Simulation summary

MnCoP (space group Pnma) | PBE with spin-orbit coupling in second variation | MAE per unit volume K (PBE): 0.25 MJ/m³ | MCA energy per magnetic site calculated with the PBE functional: 0.053 meV | PBE orbital magnetic moment of the most magnetic atom: 0.016 Bohr magnetons
Ti3MnN (space group Pm-3m) | r²SCAN | heat of formation: -0.89 eV atom⁻¹
In2Ni4Tm (space group I4/mmm) | r²SCAN | calculated density: 9.67 g/cm^3 | energy above the lowest-energy combination of other phases: 181 meV atom⁻¹ | density of states at the Fermi level: 0.60 per eV per atom
lead hexaselenohypodiphosphate (space group R-3) | r2SCAN+rVV10 | magnetic moment: 0.00 μB per atom
AgRb2Sb (space group Cmcm) | r2SCAN+rVV10 | volume: 36.9 Å3/atom
lanthanum titanium oxynitride (space group P-3m1) | r²SCAN | volume: 12.3 Å3/atom
Zr2CaF10 (space group C2/m) | PBE0 | magnetic moment: 0.00 μB per atom
K2NaTlF6 (space group Fm-3m) | HSE | calculated direct band gap: 5.72 eV | calculated density: 4.14 g/cm^3 | energy above the lowest-energy combination of other phases: 21 meV atom⁻¹
double perovskite TaAlCa2O6 | GGA-PBE | magnetic moment: 0.00 μB per atom
Hg4OF6 (space group P6_3mc) | r²SCAN | volume: 14.3 Å3/atom; vs experimental value: volume 14.19 Å³/atom (diffraction)
TaLiN2 (space group R-3m) | r²SCAN | volume: 10.4 Å3/atom
WCrBa2O6 (space group I4/mmm) | r2SCAN+U (remark: the magnetic order is undecided) | site magnetic moment (max.): 2.39 Bohr magnetons | J_s: 0.00 T | min(E_non-FM) − E_FM: -13 meV per magnetic atom
Cu2Ni4CrSb (space group I4/mmm) | GGA-PBE | calculated density: 8.78 g/cm^3 | energy above the lowest-energy combination of other phases: 117 meV atom⁻¹ | atomization energy per atom: 4.07 eV atom⁻¹ | density of states at the Fermi level: 0.80 per eV per atom
NpRu2Si2 (space group I4/mmm) | GGA-PBE | volume: 16.7 Å3/atom; vs experimental value: volume 16.33 Å³/atom (diffraction)
VBaO3 (space group P6_3/mmc) | r²SCAN | magnetic moment: 0.00 μB per atom
β-calcium nitride | HSE | calculated direct band gap: 1.83 eV | calculated density: 2.72 g/cm^3; vs experimental value: Ca3N2 (α, anti-bixbyite, Ia-3): band gap 1.55 eV; Ca3N2 (β, pseudohexagonal): density 2.67 g/cm³ (theoretical density)